Simulation summary

Task: estimate the r2SCAN+rVV10 result for a La<sub>4</sub>ThBi<sub>5</sub>(3 1 0) slab (I4/m).
Answer: work function 3.45 eV

Task: estimate the r2SCAN+DMFT at 600 K with J = 1.2 eV and a fixed double counting, paramagnetic, with an assumed rate for phonons result for Heusler Ni<sub>2</sub>MnSb (Fm-3m) (j: 1.2, double counting: fixed, bands: r2scan, kelvin: 600).
Answer: paramagnet's resistivity at 600 K by DMFT 88 μΩ cm

Task: estimate the HSE result for NbVO<sub>5</sub> (P4/n) (temperature: 300).
Answer: lattice thermal conductivity along c at 300 K by the Boltzmann equation in HSE06 2.68 W/(m K)

Q: What does HSE give for sulvanite copper niobium selenide?
A: The calculated least direct gap is 2.74 eV.
Experiment gives it a smallest direct gap of 2.45 eV (powder, optical absorption).